First-principles data

We ran r²SCAN on Ge3LaRu4W [No. 123] and found that its bulk modulus B is 172 GPa.
When CoGeO3 (cobalt metagermanate) [No. 43] is calculated with r2SCAN+U, the maximum on-site magnetic moment is 2.57 μ_B, the saturation magnetization is 0.00 T and the ferromagnetic stabilization energy relative to the lowest competing magnetic order is -3.4 meV per magnetic atom. In experiments on CoGeO3 (C2/c), the ordered moment is 2.86 μB (single crystal, for Co, 3 K, single-crystal neutron diffraction).